Compound; Space group; Case; Functional; Remark; Result; experimental value
rock-salt HfN; -; -; PBE; -; lattice constant a 4.544 angstrom; a = 4.52 Å (fcc)
LaYO₃; P3m1; -; PBE; -; "lattice constant a 3.812 angstrom; unit-cell edge length c 6.047 angstrom; ρ 6.018 g/cc; nearest-neighbor distance averaged over all atoms 2.333 angstrom; minimum nearest-neighbour distance 2.232 angstrom"; -
TiVGe₄; F222; Mn_V defect, 1/6 substitution; r²SCAN; doubtful; "lattice constant a 4.945 angstrom; b 8.533 angstrom; unit-cell edge length c 8.680 angstrom; average bond length at the dopant site (10 nearest neighbors) 2.773 angstrom; relative change in volume per atom 0.862 %"; -
hexagonal CsMgCl3; P63/mmc; -; PBE; -; "lattice constant a 7.453 angstrom; unit-cell edge length c 6.271 angstrom"; a = 7.26, c = 6.18 Å (single crystal, single-crystal X-ray diffraction)
MoRu₂Al; Fm3̄m; In_Al defect, 1/8 substitution; r²SCAN; -; "lattice constant a 6.112 angstrom; average bond length at the dopant site (8 nearest neighbors) 2.714 angstrom; relative change in volume per atom 1.401 %"; -
ZrGa₃; C2/m; -; PBE; -; "lattice constant a 5.643 angstrom; b 5.643 angstrom; unit-cell edge length c 9.229 angstrom"; -
MnFeCoSi; F-43m; -; PBE; -; "lattice constant a 5.599 angstrom; ρ 7.484 g/cc; nearest-neighbor distance averaged over all atoms 2.425 angstrom; Mn–neighbour distance averaged over the 8 closest atoms 2.425 angstrom"; a = 5.654 Å (300 K, powder X-ray diffraction)
ordered MgS₀.₅Se₀.₅; P3m1; -; PBE; -; "lattice constant a 4.138 angstrom; unit-cell edge length c 13.44 angstrom; ρ 2.660 g/cc; nearest-neighbor distance averaged over all atoms 2.505 angstrom; minimum nearest-neighbour distance 2.461 angstrom"; -
MnBi₂Se₄; P1̄; -; PBEsol; not the ground state; "lattice constant a 4.022 angstrom; b 6.832 angstrom; unit-cell edge length c 13.74 angstrom"; -
γ-P₃N₅; -; Si_P defect (4-fold site), doped with 8.33% silicon; r²SCAN; -; "lattice constant a 2.624 angstrom; b 12.90 angstrom; unit-cell edge length c 4.440 angstrom; average bond length at the dopant site (4 nearest neighbors) 1.695 angstrom; relative change in volume per atom 0.961 %"; -
ordered Sn₀.₂Si₀.₃Ge₀.₅; C2; C_Ge defect (site 2 of 3), doped with 6.67% carbon; r²SCAN; -; "lattice constant a 12.71 angstrom; b 5.693 angstrom; unit-cell edge length c 8.943 angstrom; average bond length at the dopant site (4 nearest neighbors) 2.132 angstrom; relative change in volume per atom -4.094 %"; -
Si₂CGe; Pmn2₁; -; PBE; -; "lattice constant a 3.342 angstrom; b 6.398 angstrom; unit-cell edge length c 5.622 angstrom; ρ 3.890 g/cc; nearest-neighbor distance averaged over all atoms 2.038 angstrom; minimum nearest-neighbour distance 1.925 angstrom"; -
TaMoN₂; P3̄m1; C_N defect, doped with 25% carbon; r²SCAN; -; "lattice constant a 2.910 angstrom; unit-cell edge length c 5.767 angstrom; average bond length at the dopant site (6 nearest neighbors) 2.206 angstrom; relative change in volume per atom 1.558 %"; -
SbInSe₂Te; R3m; -; PBE+D3(BJ); -; "lattice constant a 4.126 angstrom; unit-cell edge length c 27.91 angstrom"; -
cristobalite-type BPO4; I-4; -; r²SCAN; -; "lattice constant a 4.355 angstrom; unit-cell edge length c 6.662 angstrom"; a = 4.34, c = 6.65 Å (tetragonal, grown by chemical transport)
covellite CuS; P63/mmc; -; PBEsol; -; "lattice constant a 3.755 angstrom; unit-cell edge length c 16.23 angstrom"; a = 3.794, c = 16.341 Å (covellite, single crystal, single-crystal XRD)
Ge₂Si; Cm; -; PBE; -; "lattice constant a 6.933 angstrom; b 12.01 angstrom; unit-cell edge length c 4.006 angstrom"; -
CoNiB2; Amm2; -; PBEsol; -; "lattice constant a 2.976 angstrom; b 2.882 angstrom; unit-cell edge length c 7.219 angstrom"; -
ordered MoSe₁.₅Te₀.₅; P3m1; -; PBE+D3(BJ); -; "lattice constant a 3.331 angstrom; unit-cell edge length c 25.92 angstrom"; -
ScZnInO4; R3m; Ti substituting for Sc, 1 in 4; PBE; -; "lattice constant a 3.424 angstrom; unit-cell edge length c 26.85 angstrom; average bond length at the dopant site (5 nearest neighbors) 1.937 angstrom; relative change in volume per atom -0.781 %"; -
In₄AlGaP₄As₂; P2; -; PBEsol; -; "lattice constant a 5.794 angstrom; b 5.794 angstrom; unit-cell edge length c 9.197 angstrom"; -
LaRu2P2; I4/mmm; -; PBE; -; "lattice constant a 4.048 angstrom; unit-cell edge length c 10.89 angstrom; ρ 7.502 g/cc; nearest-neighbor distance averaged over all atoms 2.522 angstrom; minimum nearest-neighbour distance 2.338 angstrom"; a = 4.025, c = 10.662 Å (ThCr2Si2-type tetragonal, powder X-ray diffraction)
Al3As2Sb; I-4m2; Sn substituting for Sb, 1 in 5; PBE; -; "lattice constant a 4.144 angstrom; unit-cell edge length c 17.93 angstrom; average bond length at the dopant site (4 nearest neighbors) 2.638 angstrom; relative change in volume per atom 0.170 %"; -
ordered Mg₀.₅Zn₀.₅O; P4̄m2; Cu_Mg defect, 1/8 substitution; LDA; -; "lattice constant a 3.233 angstrom; unit-cell edge length c 4.364 angstrom; average bond length at the dopant site (4 nearest neighbors) 1.953 angstrom; relative change in volume per atom -0.402 %"; -